With GGA-PBE, we obtain for CoNi2Be5 (P4/mmm) a magnetization M of 0.0 μB/atom.

With r²SCAN, we obtain for Sr<sub>2</sub>Pt<sub>2</sub>In (Cmmm) a magnetization M of 0.0 μB/atom.

With r²SCAN+U, we obtain for NiHfO<sub>3</sub> (R-3) a magnetization M of 0.0 μB/atom.

Calculations on half-Heusler MgPdSb with r²SCAN+rVV10 yield a magnetization M of 0.0 μB/atom.

With r²SCAN, we obtain for Cr<sub>3</sub>NiB<sub>6</sub> (Amm2) a magnetization M of 0.2 μB/atom.

Calculations on antiperovskite Mn<sub>3</sub>PtN with r²SCAN yield a magnetization M of 0.0 μB/atom.

Calculations on Na<sub>2</sub>AgF<sub>4</sub> (P2<sub>1</sub>/c) with r²SCAN (remark: the magnetic order is undecided) yield a magnetization M of 0.1 μB/atom.

Calculations on CoFe2RuO6 (R3) with r²SCAN+U (remark: the magnetic order is undecided) yield a magnetization M of 0.1 μB/atom.

With r²SCANh, we obtain for Ag<sub>2</sub>S (Cmcm) a magnetization M of 0.0 μB/atom.

With HSE06, we obtain for Na2Cu2PH (Pmmn) a magnetization M of 0.0 μB/atom.

Calculations on V<sub>5</sub>O<sub>6</sub> (P-1) with r²SCAN+U yield a magnetization M of 0.0 μB/atom.

Calculations on HfRe (Pm-3m) with r²SCAN yield a magnetization M of 0.0 μB/atom.

With GGA-PBE, we obtain for Li<sub>2</sub>HgB<sub>2</sub> (P-6m2) a magnetization M of 0.0 μB/atom.

With r²SCAN, we obtain for Os<sub>2</sub>MnAl (Fm-3m) a magnetization M of 0.0 μB/atom.

With GGA-PBE, we obtain for spinel ZnCr<sub>2</sub>Se<sub>4</sub> a magnetization M of 0.9 μB/atom. In the lab, it shows a saturation moment per atom of 0.82 μB (spinel, in a saturating field, 5 K, magnetometry).

Calculations on TmOBr (P4/nmm) with GGA-PBE (remark: 4f moments left out) yield a magnetization M of 0.0 μB/atom.

Calculations on Eu<sub>3</sub>(OH)F<sub>5</sub> (Cm) with r²SCAN (remark: the magnetic order is undecided) yield a magnetization M of 2.1 μB/atom.

Calculations on KSrMgF<sub>5</sub> (P4/nmm) with r²SCAN+rVV10 yield a magnetization M of 0.0 μB/atom.

Calculations on MnMoN2 (Pbcm) with r²SCAN yield a magnetization M of 0.0 μB/atom.

Calculations on TlSbO3 (I213) with r²SCAN+rVV10 yield a magnetization M of 0.0 μB/atom.

Calculations on Ac<sub>2</sub>NiPdO<sub>6</sub> (C2/m) with r²SCAN+U yield a magnetization M of 0.0 μB/atom.

With GGA-PBE, we obtain for cubic CsSnBr3 (Pm-3m) a magnetization M of 0.0 μB/atom.

Calculations on LiZnP (F-43m) with LAK yield a magnetization M of 0.0 μB/atom.

Calculations on CaMn<sub>3</sub>O<sub>6</sub> (C2/c) with r²SCAN+U yield a magnetization M of 0.0 μB/atom.